DFT results

Crystal; Symmetry; System; Theory; Remark; Result; experiment
chalcopyrite AgAlS2; -; uniaxial strain ε = +2% along [001]; PET-OMAD-S (machine-learned potential); -; volume 20.8 Å³ per atom; unstrained AgAlS2 (I-42d): volume = 20.80 Å³/atom (diffraction)
CdNiC2O6; R-3, No. 148; -; DFT-LDA; doubtful; hole mass (harmonic mean over directions) 5.471 m_e; -
Sr4BaO5; I4/mmm, No. 139; -; r2SCAN+D4; -; "lowest optical phonon at the zone centre (negative if imaginary) 63.95 cm⁻¹; mean electronic relative permittivity 3.602; long-wavelength refractive index (mean over directions) 1.898; birefringence (extraordinary less ordinary index) -0.004"; -
Ba3SrZn2Bi2Sb2; Pm; -; HSE12s; -; volume 36.5 Å³ per atom; -
KNaSe6At2; R3, No. 146; -; DFT (PBEsol); -; lowest optical phonon at the zone centre (negative if imaginary) 11.72 cm⁻¹; -
InGa3N3Sb; Pm; -; DFT (PBEsol); -; lowest optical phonon at the zone centre (negative if imaginary) 54.51 cm⁻¹; -
Cu2ZnSiO4; C2/m; -; PBE0; without LO-TO splitting; highest zone-center phonon frequency 794 cm⁻¹; -
B5N4As; I-4, No. 82; same cell size and shape as B5N4P; HSE06 hybrid DFT; -; calculated smallest direct gap 4.618 eV; -
NbWMoMn; Imm2, No. 44; -; DFT (PBEsol); -; volume 14.7 Å³ per atom; -
AlB3AsSb3; Pmm2, No. 25; -; HSE06 hybrid DFT; -; formation energy 0.19 eV per atom; -
K2ThSnSeS3; Pm, No. 6; -; r2SCAN+D3(BJ)-ATM; doubtful; hole mass (harmonic mean over directions) 0.610 m_e; -
AlSi2HS; P3m1, No. 156; -; PBE0; -; calculated band gap 2.53 eV; -
Si5C; P-6m2, No. 187; -; PET-OMAD-S (machine-learned potential); -; volume 16.5 Å³ per atom; -
TiRhAu; C2/c, No. 15; -; vdW-DF-C09; -; density of states within about 0.2 eV of the Fermi level 0.469 states/eV per atom; -
Rb2TlInO4; P2/m; -1% biaxial strain in the (010) plane; DFT (PBEsol); without LO-TO splitting; highest zone-center phonon frequency 454 cm⁻¹; -
V6Mn4CoPd; I4/mmm; -; rMS-RPBEl; doubtful: it includes the strain energy of another functional's geometry; formation energy -0.17 eV per atom; -
In3GaSeS3; Pm, No. 6; (001)-plane biaxial strain: -2%; r2SCAN meta-GGA; -; volume 23.9 Å³ per atom; -
KIBr2; R-3m; -; PBEsol+D4; -; "hole mass (harmonic mean over directions) 1.097 m_e; shear modulus (Hill average) 3.41 GPa; Young's modulus (Hill average) 9.41 GPa; elastic constant C11 19.44 GPa; elastic constant C12 14.04 GPa"; -
In4Ga3AlSb8; P-4m2, No. 115; -; DFT (PBEsol); without LO-TO splitting; highest zone-center phonon frequency 310 cm⁻¹; -
VNO; P21/c; -; MS0; -; hole mass (harmonic mean over directions) 0.861 m_e; -
IrPt2; P-3m1, No. 164; -; r2SCAN-L; -; volume 15.3 Å³ per atom; -
LaGaAsF; P4/nmm, No. 129; -; r2SCAN+SOC; doubtful: it includes the strain energy of another functional's geometry; formation energy -1.90 eV per atom; -
Co2AlGe2; P-3m1, No. 164; -; HSE06 hybrid DFT; -; bulk modulus 157 GPa; -
AgAlSe2; P3m1, No. 156; -; PET-OMat-S (machine-learned potential); -; volume 22.0 Å³ per atom; AgAlSe2 (I-42d): volume = 23.83 Å³/atom (diffraction)
zircon-type YVO4; -; (001)-plane biaxial strain: -4.5%; CHGNet 0.3.0 (machine-learned potential); -; volume 13.1 Å³ per atom; unstrained YVO4 (I41/amd): volume = 13.28 Å³/atom (diffraction)
WNi6Zn; P4/mmm, No. 123; (001)-plane biaxial strain: +2%; DFT-LDA; -; "density of states within about 0.2 eV of the Fermi level 0.319 states/eV per atom; energy relative to the unstrained cell 8.126 meV/atom; mean in-plane stress, positive in tension 5.717 GPa"; -
cubic CaSiO3 perovskite; -; uniaxial strain ε = +2% along [001]; MACE-MPA-0+D3(BJ) (machine-learned potential); -; volume 9.2 Å³ per atom; unstrained CaSiO3 (P-1): volume = 12.56 Å³/atom (diffraction)
NaLiTeO4; I-4, No. 82; uniaxial strain ε = +2.4% along [110]; G0W0+BSE; -; "binding energy of the lowest direct exciton 2.673 eV; energy of the lowest bright exciton 5.371 eV; refractive index at 589 nm with excitons 1.584"; -
MgScRuCu; F-43m, No. 216; -; revTPSS; -; formation energy -0.15 eV per atom; -
LaAuZn3; I4mm, No. 107; -; r2SCAN+SOC; -; volume 20.0 Å³ per atom; -
Ga7PAs5Sb; R3m, No. 160; -; PET-OMat-S (machine-learned potential); -; bulk modulus 58 GPa; -
GaAsS4; I-4; at 1.5 GPa; rev-vdW-DF2; -; volume 22.1 Å³ per atom; -